DFT results

formula & space group & system & functional & remark & result & measured \\
\hline
PtPdCo₄ & #166 & - & PET-OMat-S (machine-learned potential) & without LO-TO splitting & highest optical phonon frequency at Γ 271 cm^-1 & - \\
ordered Ga₀.₇₅Al₀.₂₅P & #156 & ε_[0001] = +2%, uniaxial & GFN1-xTB (tight binding) & - & elastic strain energy 3.585 meV atom⁻¹; σ_uniaxial (tensile > 0) 2.562 GPa & - \\
NaLaS₂ & #141 & - & GGA-PBE & doubtful: it includes the strain energy of another functional's geometry & formation energy from the elements -1.92 eV/atom & - \\
TaMoS₂Te₂ & #156 & +1.6% biaxial strain parallel to (0001) & PBE+D3(BJ) & - & mean density of states in a window of roughly ±0.2 eV centred on E_F 0.560 states/eV per atom; elastic strain energy 5.812 meV atom⁻¹; average in-plane stress (σ_xx + σ_yy)/2 (tensile > 0) 2.963 GPa & - \\
BaMnAsBi & I4/mmm & - & PET-OMat-S (machine-learned potential) & without LO-TO splitting & highest optical phonon frequency at Γ 200 cm^-1 & - \\
Ta₂MoGa & #225 & - & GGA-PBEsol & - & DOS at the Fermi level 1.323 states/eV per atom; Fermi-surface average of v_F 2.803 10⁵ m/s & - \\
W2MoSi6 & C222 & +1% biaxial strain in the (001) plane & MS2 & - & computed band gap E_g 0.00 eV & - \\
L12 SnPd3 & Pm-3m & - & MACE-MPA-0 (machine-learned potential) & - & volume 16.7 Å^3/atom & volume = 15.71 Å³/atom (diffraction) \\
Ti₂MoNbRu₄ & #47 & -2.4% biaxial strain parallel to (100) & r²SCAN & - & mean density of states in a window of roughly ±0.2 eV centred on E_F 0.735 states/eV per atom; elastic strain energy 23.28 meV atom⁻¹; average in-plane stress (σ_xx + σ_yy)/2 (tensile > 0) -10.30 GPa & - \\
WGeSi & #8 & ε_[100] = +2.4%, uniaxial & GGA-PBE & - & mean density of states in a window of roughly ±0.2 eV centred on E_F 0.176 states/eV per atom & - \\
Pb₂SnTiO₆ & #99 & - & GGA-PBE & - & hole eff. mass (directional harmonic avg.) 0.702 m_0; isotropic shear modulus μ (Hill approximation) 29.71 GPa; E_Hill 78.17 GPa; C11 174.9 GPa; C12 92.12 GPa & - \\
zinc-blende ZnSe & F-43m & -1% biaxial strain in the (001) plane & GGA-PBEsol & - & elastic strain energy 1.297 meV atom⁻¹; average in-plane stress (σ_xx + σ_yy)/2 (tensile > 0) -0.812 GPa & - \\
AlN & #216 & +1.6% biaxial strain parallel to (110) & PBE+D3 & - & volume 10.7 Å^3/atom & unstrained AlN (P63mc): volume = 10.43 Å³/atom (diffraction) \\
Be₆Mn₂FeNi₂₀ & #225 & - & GGA-PBE & - & formation energy from the elements -0.11 eV/atom & - \\
MoTe₂ & - & freestanding sheet, uniaxial ΔL/L_0 = +1% along the in-plane direction orthogonal to a shortest lattice vector & GGA-PBE & doubtful & mean density of states in a window of roughly ±0.2 eV centred on E_F 0.222 states/eV per atom & - \\
ordered Mg₀.₇₅Zn₀.₂₅O & #156 & -1.5% biaxial strain parallel to (112̄0) & PBE+D4 & - & hole eff. mass (directional harmonic avg.) 1.055 m_0 & - \\